DFT results

Formula; Symmetry; Case; Method; Remark; Result; experiment
CuCr4FeS8; F-43m; -; r²SCAN; -; net spin moment 0.50 Bohr magnetons per atom; Fe0.5Cu0.5Cr2S4 (alloy, F-43m): saturation moment per atom = 0.4571 μB (4 K, SQUID magnetometry)
CdSnO2; P4mm, #99; -; vdW-DF-C09; doubtful: it relaxed to a cell whose proportions differ from the given one's by over 8%; volume 16.6 Å^3/atom; -
trigonal Te; P3121; +2.4% uniaxial strain along [1-100], other dimensions held; LDA; -; "E(ε) − E(0) 3.106 meV/atom; stress along the uniaxial loading direction (positive for tension) 1.225 GPa"; -
Sc3CoB2C2; Imm2, #44; +1% biaxial strain in the (010) plane; LDA; -; DOS within ~0.2 eV of EF 0.649 states/eV per atom; -
MnHgSSe; P3m1, #156; -; GGA-PBEsol; -; highest spin moment of any atom 4.033 μ_B; -
ordered VS0.5Se1.5; P-3m1, #164; -; LDA; doubtful: it includes the strain energy of another functional's geometry; enthalpy of formation -0.80 eV per atom; -
In4ClI3; P3m1; -; LDA; doubtful; "C44 9.81 GPa; Poisson's ratio from the Hill-averaged bulk and shear moduli 0.336"; -
InBPSb; R3m, #160; -; GGA-PBE; doubtful; electron band mass 0.34 m₀; -
GaAlO3; R3c, #161; -; GGA-PBE; -; enthalpy of formation -2.40 eV per atom; -
ordered RuCl1.5Br1.5; Amm2, #38; +3% uniaxial strain along [100]; LDA; -; calculated VBM–CBM gap 0.00 eV; -
MoZrSe4; -; free-standing 2D crystal; GGA-PBE; -; "average nearest-neighbor distance 2.594 Å; vertical height h between the lowest and highest atoms 3.468 Å; a-axis lattice constant 3.480 Å; b-axis lattice constant 6.108 Å; average nearest-neighbor distance at the 6-coordinate Zr site 2.689 Å"; -
In8Te2Se3S3; Pm; +1% biaxial strain in the (001) plane; PBE+D3(BJ); -; "a-axis lattice constant 7.039 Å; b-axis lattice constant 4.081 Å; lattice parameter c 16.64 Å; ρ_calc 5.234 g/cm3; average nearest-neighbor distance 2.623 Å; shortest S–X distance (X in the first shell) 2.537 Å"; -
MoGeSi; I4mm, #107; -; r²SCAN; -; volume 14.2 Å^3/atom; -
YGaO3; R-3c, #167; -; MACE-MPA-0 (machine-learned potential); -; enthalpy of formation -2.79 eV per atom; -
Mg2Cd3HgTe6; Cm; +3% biaxial strain in the (100) plane; r2SCAN+D3(BJ); -; electron band mass 0.11 m₀; -
Ge5Si; I-4m2, #119; -; PET-OMat-S (machine-learned potential); -; volume 23.2 Å^3/atom; -
β-zinc metaphosphate; -; +0.5% uniaxial strain along [010]; GGA-PBEsol; -; "longest P bond length in the first coordination shell 1.615 Å; average lateral strain -0.098 %"; -
Ca3Zr3Sn2C2; P-4m2, #115; -; PET-MAD-S 1.6 (machine-learned potential); -; volume 21.1 Å^3/atom; -
silica; Pna21, #33; +3% biaxial strain in the (001) plane; GGA-PBE; -; electron band mass 0.56 m₀; SiO2 (amorphous): electron mass = 0.5 m_e (film, tunnelling effective mass, thermally grown thin oxide, Fowler-Nordheim tunnelling)
Al4SbAs3; Amm2; -; LDA; -; harmonic mean of the directional hole effective masses 0.223 m₀; -
In3Ga4N7; R3m, #160; -; GGA-PBE; doubtful: it includes the strain energy of another functional's geometry; enthalpy of formation -0.11 eV per atom; -
In5GaAlN7; R3m, #160; +2.4% biaxial strain in the (0001) plane; GGA-PBE; -; "a-axis lattice constant 3.534 Å; lattice parameter c 58.86 Å; ρ_calc 6.015 g/cm3; average nearest-neighbor distance 2.092 Å; shortest Al–X distance (X in the first shell) 1.878 Å; longest Al bond length in the first coordination shell 2.104 Å"; -
HfZr2GeO8; Cm, #8; -; SCAN; doubtful: it includes the strain energy of another functional's geometry; enthalpy of formation -3.28 eV per atom; -
orthorhombic triiron boride; Pnma, #62; -; GGA-PBEsol; -; "DOS within ~0.4 eV of EF 1.017 states/eV per atom; spin polarisation in the vicinity of the Fermi level 7.13 %; highest spin moment of any atom 2.073 μ_B"; -